DFT results

crystal	symmetry	case	expt.	theory	remark	result
ordered Hf0.5Zr0.5O2	P-4m2	(001)-plane biaxial strain: +0.5%	-	HSE06@PBE	-	calculated minimum direct band gap 6.333 eV
LaSc2AlN4	P2/m	-	-	r²SCAN	-	bulk modulus 171 GPa
ordered AlAs0.5Sb0.5	P3m1	(0001)-plane biaxial strain: -2%	-	r²SCAN	-	strain energy Es 9.790 meV per atom; ⟨σ∥⟩ (tension positive) -3.095 GPa
Pb4SnSe5	I4/mmm	-	-	PET-OMAD-S (machine-learned potential)	-	G_Hill 21.71 GPa; Hill Young's modulus EH 56.62 GPa; c11 77.17 GPa; c12 57.18 GPa; c13 10.13 GPa; c33 124.4 GPa
anatase-type SnO2	I4_1/amd	uniaxial strain ε = -1% along [110]	-	rigid-ion Morse (force field)	-	strain energy Es 0.785 meV per atom; longitudinal stress in uniaxial tension (+) or compression (−) -1.890 GPa
W3TaS7Se	P3m1	-	-	PBE+rVV10L	doubtful: it includes the strain energy of another functional's geometry	ΔEf -0.89 eV atom⁻¹
L12 Pt3Sn	Pm-3m	at 2 GPa	-	GGA-PBEsol	-	density of states N(E) averaged over approximately EF ± 0.2 eV 0.299 states/eV per atom; Fermi-surface average of vF 3.021 10⁵ m/s
PtCo2Pd5	Pm	-	-	MACE-MPA-0 (machine-learned potential)	without LO-TO splitting	highest phonon wavenumber at q = 0 (without LO–TO splitting) 224 cm⁻¹
YScInN3	P3m1	-	-	GGA-PBEsol	-	hole eff. mass (directional harmonic avg.) 0.589 m_0; G_Hill 105.8 GPa; Hill Young's modulus EH 266.6 GPa; c11 355.2 GPa; c12 111.8 GPa
PdAg3	I4/mmm	uniaxial strain ε = +1.5% along [001]	-	GGA-PBE	-	average Poisson strain -0.624 %
SrPbSn2O6	P4/mmm	-	-	GGA-PBE	-	calculated minimum direct band gap 2.405 eV
BiSbSe3	-	free-standing 2D crystal	-	HSE06@PBE	doubtful	ionization energy 6.05 eV
ordered GaTe0.5Se0.5	P-6m2	-	-	PET-OMat-S+D3(BJ) (machine-learned potential)	without LO-TO splitting	highest phonon wavenumber at q = 0 (without LO–TO splitting) 287 cm⁻¹
CrTaO4	Cmmm	(001)-plane biaxial strain: -1%	-	GGA-PBE	-	lowest ω_opt(Γ) (< 0 if imaginary) 45.08 cm⁻¹
beta-Ge3N4	P6_3/m	uniaxial strain ε = -2.25% along [1-100]	-	HSE06@PBE	-	calculated minimum direct band gap 3.724 eV
Lu2Pt8GaSb	R3m	-	-	GGA-PBE	doubtful: it includes the strain energy of another functional's geometry	ΔEf -0.64 eV atom⁻¹
BiSbS3	-	sheet, -1.6% biaxial strain in its plane	-	HSE06@PBE	-	calculated bandgap energy 1.54 eV
inverse spinel MgGa2O4	Imma	-0.8% uniaxial strain along [010]	-	GFN1-xTB (tight binding)	-	strain energy Es 0.309 meV per atom; longitudinal stress in uniaxial tension (+) or compression (−) -1.171 GPa
bcc Ti	-	-	-	r²SCAN	doubtful: the cell is unstable against strain in DFT	c11 88.55 GPa; c12 124.5 GPa; c44 44.46 GPa
AlBP2	R3m	pressurized to 3 GPa	-	GGA-PBEsol	-	unit-cell edge length a 3.469 Å; c-axis lattice parameter 17.75 Å; crystallographic density Dx 2.686 g/cm³; average distance from each atom to its closest neighbor 2.061 Å; average of the 4 shortest interatomic distances from the P site 2.164 Å
MgSn5O6	P4mm	+1.5% biaxial strain in the (001) plane, other dimensions held	-	vdW-DF-cx	-	electron effective mass 0.38 m_0
WTeO6	P21	-	-	GGA-PBE	-	electron effective mass 0.56 m_0
ordered Sc0.6Ga0.4N	R-3m	-	-	DFT-LDA	-	calculated bandgap energy 0.43 eV
Ba3Mg2HgB3O9F3	R3	-	-	PBE+D3	doubtful: the cell isn't fully relaxed	ΔEf -2.70 eV atom⁻¹
Cr3CoS4Br4	-	free-standing 2D crystal	-	r²SCAN	-	largest atomic spin magnetic moment 2.771 μB
HgSiCSe	-	sheet, +1.5% biaxial strain in its plane	-	GGA-PBE	-	lowest ω_opt(Γ) (< 0 if imaginary) 24.12 cm⁻¹
rock-salt PbSe	-	-	zone-centre TO phonon = 44 cm⁻¹ (300 K)	DFT-LDA	without LO-TO splitting	highest phonon wavenumber at q = 0 (without LO–TO splitting) 54 cm⁻¹
Sn3PtS8	R-3m	+1.6% biaxial strain in the (0001) plane	-	PET-OMAD-S (machine-learned potential)	-	strain energy Es 2.727 meV per atom; ⟨σ∥⟩ (tension positive) 1.193 GPa
Au3CuSn4	P2/m	-1% uniaxial strain along [001]	-	DFT-LDA	-	average volume per atom 20.9 A^3/atom
La2FeAlO6	Fm-3m	-	-	WC	not the ground state	density of states N(E) averaged over approximately EF ± 0.2 eV 0.696 states/eV per atom; spin polarisation in the vicinity of the Fermi level -22.32 %; largest atomic spin magnetic moment 2.720 μB
cubic perovskite SrSnO3	-	-	SrSnO3 (Pnma): volume = 13.07 Å³/atom (diffraction)	DFT-LDA	-	average volume per atom 13.1 A^3/atom
NbMoSe2Te2	-	sheet	-	PET-OMat-S (machine-learned potential)	-	ΔEf -0.56 eV atom⁻¹